DFT results

- SnCdLi₂S₄ (Pmn2₁, #31): DFT (PBEsol) static dielectric constant ε0 8.0
- SiGe₃O₈ (Immm, #71), pressurized to 6 GPa: DFT-LDA computed lowest direct band-gap energy E_dir 2.296 eV
- Sr2VMoO6 (Fm-3m): DFT (PBEsol) (remark: not the ground state; doubtful; without LO-TO splitting) top zone-centre optical mode 753 cm^-1
- As₂Se₃, 2D form: PBEsol+D3 ionisation energy 5.20 eV
- AlTi₄N₃ MAX phase: SevenNet-l3i5 (machine-learned potential) volume 11.4 Å3/atom; vs lab value: volume = 11.33 Å³/atom (diffraction)
- α-AuO₂F₆, (001) biaxial strain, ε∥ = +4.5%, ε⊥ = 0: rev-vdW-DF2 strain energy per atom 3.100 meV/atom, average in-plane stress (σxx + σyy)/2 (tensile > 0) 1.528 GPa
- Sn₂Cu₃Ag₃ (Pm, #6), +1% strain applied along the [001] axis: PET-OMat-S (machine-learned potential) volume 17.0 Å3/atom
- epsilon-FeSi (P2₁3, #198), biaxially strained by +2% in the (111) plane: TPSS strain energy per atom 13.42 meV/atom, average in-plane stress (σxx + σyy)/2 (tensile > 0) 9.775 GPa
- TiCuO₂ (R-3m, #166): DFT (PBEsol) min. optical phonon freq. at Γ (imag. as negative) 129.6 cm^-1
- Sn₃Ge₄Si₃ (Cm, #8), biaxially strained by +1.6% in the (100) plane: GFN1-xTB (tight binding) volume 26.3 Å3/atom
- Mn₂ZrSr₃O₉ (P6₃/mmc, #194): r2SCAN meta-GGA magnetic moment per atom 0.00 μ_B/atom
- Cs2Se (P63/mmc): PBE+D3 enthalpy of formation -1.11 eV/atom
- moissanite-6H (SiC): DFT (PBE) electron effective mass 0.50 mₑ; vs lab value: electron mass = 0.69 m_e (6H)
- Cu₆AsPO₈ (P23, #195): r2SCAN meta-GGA volume 11.1 Å3/atom
- SnZnO₃ (C2/m, #12), +1.2% strain applied along the [010] axis: DFT (PBEsol) strain energy per atom 1.188 meV/atom, stress along the uniaxial loading direction (positive for tension) 2.612 GPa
- B2 ZnLa, biaxially strained by -1% in the (111) plane: DFT-LDA min. optical phonon freq. at Γ (imag. as negative) 114.0 cm^-1
- ZnGeN2 (R3m), +0.8% biaxial strain in the (0001) plane: PET-OMAD-S (machine-learned potential) strain energy per atom 1.548 meV/atom, average in-plane stress (σxx + σyy)/2 (tensile > 0) 2.700 GPa
- cinnabar HgTe, biaxially strained by -2% in the (0001) plane: DFT (PBE) electron effective mass 0.55 mₑ; vs lab value: unstrained HgTe (F-43m): electron mass = 0.031 m_e (from low-temperature measurements)
- VCrSe₄ (Imma, #74): MACE-MPA-0 (machine-learned potential) min. optical phonon freq. at Γ (imag. as negative) -54.83 cm^-1
- FeRuBi₂O₆ (C2/m, #12), pressurized to 4.5 GPa: HSE03 maximum atom-resolved spin moment 4.179 μB
- Al₂Co₃GeO₈ (Imm2, #44), -0.75% strain applied along the [100] axis: DFT (PBEsol) maximum distance from Ge to its first-shell neighbors 1.848 Å, average strain perpendicular to the loading direction 0.197 %
- GaIn₃Te₂Se₂ (P3m1, #156): HSE06@PBE computed E_gap 0.80 eV
- MoWO₆ (Cmm2, #35): DFT (PBEsol) (remark: doubtful: the cell is unstable against strain in DFT) Hill-averaged shear modulus GH 26.14 GPa, Hill-averaged Young's modulus 74.06 GPa, Poisson's ratio (Hill) 0.416, longitudinal sound speed in the polycrystalline material 5.706 km s⁻¹, transverse acoustic velocity vT in polycrystalline form 2.159 km s⁻¹, Debye temperature derived from elastic moduli 303.3 K
- Pt₂VSe₆ (P-3m1, #164): rev-vdW-DF2 crystal density 8.108 g/cm³, mean nearest-neighbour (NN) spacing 2.530 Å, a 3.696 Å, c-axis length 15.84 Å, ⟨d⟩ from the Pt site to its 6 NNs 2.519 Å
- Ga2AlSb3 (P3m1): DFT-LDA a 4.303 Å, c-axis length 10.53 Å, crystal density 5.229 g/cm³, mean nearest-neighbour (NN) spacing 2.629 Å
- Ni₂Fe (Cmmm, #65), biaxially strained by +0.75% in the (100) plane: DFT (PBE) maximum distance from Fe to its first-shell neighbors 2.550 Å, relative change in the (100) interplanar spacing -0.906 %
- cubic VC: DFT (PBEsol) (remark: without LO-TO splitting) top zone-centre optical mode 571 cm^-1
- cubic K2SnCl6 (Fm-3m): WC electron effective mass 0.47 mₑ
- ZrHfN₂ (P3m1, #156): PET-OMat-S (machine-learned potential) volume 11.9 Å3/atom
- fluorite-type Al₂Pt, biaxially strained by -1% in the (001) plane: MEAM (force field) strain energy per atom -11.16 meV/atom, average in-plane stress (σxx + σyy)/2 (tensile > 0) 9.219 GPa
- Ta₂TiZrSi₄ (Pmm2, #25): DFT-LDA D(E) averaged from about 0.2 eV below to about 0.2 eV above EF 0.500 states/eV per atom
- AgCoP₄ (P2₁/c, #14): SCAN (remark: doubtful: it includes the strain energy of another functional's geometry) enthalpy of formation -0.10 eV/atom